Computed values

## In2ZrBr6 (space group I4/m)
r2SCAN+rVV10 with independent particles and HSE06's gap, at 589 nm results
optical birefringence at λ = 589 nm (provided ħω is below the direct bandgap): 0.013
refractive index at 589 nm (for photon energies below the direct gap): 2.39

## CaCuSi (space group P63/mmc)
r2SCAN+rVV10 results
photon-energy span of the optically clear window above the lowest-lying plasmon mode: 0.00 eV
bandwidth of hyperbolic dispersion: 0.19 eV
CIELAB chroma C*<sub>ab</sub>: 5
lightness L*: 85
CIELAB a*: -5
b*: 2

## B5 C1 K1 (space group P4/nmm)
GW (G0W0 from r2SCAN) results
computed electronic band gap: 2.1 eV

## Se2 Si1 (space group I-42d)
DFT-r2SCAN results
crystal density: 3.89 g/cm^3
E<sub>compound</sub> − E<sub>competing</sub> phases: 17 meV per atom
cohesive energy: 3.75 eV atom⁻¹
lab value: Se2 Si1 (Ibam): density 3.65 g/cm³; Se2 Si1 (phase not stated): cohesive energy 3.61 eV per atom (heats of formation)

## OsSb2 (space group Pnnm)
DFT-r2SCAN results
E<sub>form</sub>: -0.1 eV atom⁻¹
lab value: formation enthalpy -22.2 kJ/mol (powder, high-temperature direct synthesis calorimetry)

## Bi1 Se2 Tl1 (space group Amm2)
DFT-PBE results
magnetic moment: 0.0 Bohr magnetons per atom

## Be1 Ca1 Si1 (space group P4/nmm)
DFT-r2SCAN results
E<sub>form</sub>: -0.3 eV atom⁻¹

## Au3 Ho1 (space group Pmmn)
PBEsol, harmonic results
PBEsol highest phonon frequency ω<sub>max</sub>: 143 1/cm
PBEsol frequency of the most unstable phonon mode (negative, or 0 if no mode is unstable): 0 1/cm
lowest Γ-point optical phonon frequency (PBEsol, negative if imaginary): 55 1/cm
phonon band centre of the Au sublattice (DFT-PBEsol): 81 1/cm
Au RMS thermal displacement per Cartesian direction at 298 K from PBEsol: 0.094 Å
Au RMS thermal displacement per Cartesian direction at 0 K from PBEsol: 0.0347 Å

## Sr2Rh4IrB4 (space group Fmmm)
r2SCAN with the coupling to phonons results
Sommerfeld constant γ from r2SCAN: 16.97 mJ/(mol K²)

## Pb1 S4 Sr3 (space group I4/mmm)
DFT-HSE06 results
computed electronic band gap: 2.2 eV

## Nb1 Rb1 Se2 (space group P6<sub>3</sub>/mmc)
DFT-HSE06 results
computed electronic band gap: 1.2 eV

## Rb3LuGe3O9 (space group C2221)
DFT-r2SCAN results
computed smallest direct gap: 3.75 eV